α-TeO2 in P41212 was studied in SevenNet-0 (machine-learned potential), where its volume equals 15.8 Å^3/atom. In experiments on TeO2 (P41212), the volume is 14.70 Å³/atom (diffraction).
Within r2SCAN+rVV10, MoCr2InB4 in Pmmm is found to have a volume of 9.9 Å^3/atom.
Within PET-MAD-S 1.6 (machine-learned potential), BaLaS2H in P4/nmm is found to have a volume of 25.4 Å^3/atom.
CdZn5SSe5 in P3m1 was studied in HSE06, where its volume equals 23.5 Å^3/atom.
Within PBEsol, rhombohedral GeBi<sub>2</sub>Se<sub>4</sub> in R-3m (under biaxial strain of +0.8% in the (0001) plane) is found to have a volume of 24.8 Å^3/atom.
Within PBEsol, orthorhombic Sc<sub>8</sub>C<sub>4</sub>S<sub>2</sub>TeSe in Imm2 is found to have a volume of 15.8 Å^3/atom.
Within PET-OMAD-S (machine-learned potential), orthorhombic Ni<sub>2</sub>Mn<sub>3</sub>Cr in Amm2 (under biaxial strain of +1.6% in the (001) plane) is found to have a volume of 10.6 Å^3/atom.
Within r²SCAN, orthorhombic NiNb<sub>2</sub> in Cmmm (ordered Cmmm structure) is found to have a volume of 15.5 Å^3/atom.
TaCu5 in Cmmm was studied in r2SCAN+D3(BJ)-ATM, where its volume equals 12.6 Å^3/atom.
tetragonal GaSc<sub>4</sub>N<sub>5</sub> in I-4m2 was studied in r²SCAN, where its volume equals 13.9 Å^3/atom.
Within OFR2, trigonal ZrTaCSn in P3m1 is found to have a volume of 16.5 Å^3/atom.
Within EAM (force field), rhombohedral AlCu<sub>5</sub>Co<sub>2</sub> in R-3m (-0.75% uniaxial strain parallel to [0001]) is found to have a volume of 12.1 Å^3/atom.
cubic Pb<sub>2</sub>HfSrO<sub>6</sub> in F-43m was studied in HSE06, where its volume equals 14.4 Å^3/atom.
Within rSCAN, rhombohedral CdGeO<sub>3</sub> in R-3c (at 20 GPa) is found to have a volume of 9.6 Å^3/atom. As measured, CdGeO3 (C2/c) at ambient pressure has a volume of 13.41 Å³/atom (diffraction).
Within SOGGA, orthorhombic Co<sub>5</sub>Cr<sub>2</sub>Mn in Cmmm is found to have a volume of 10.1 Å^3/atom.
Within SOGGA11, monoclinic AlSc<sub>2</sub>YN<sub>4</sub> in Cm is found to have a volume of 11.5 Å^3/atom.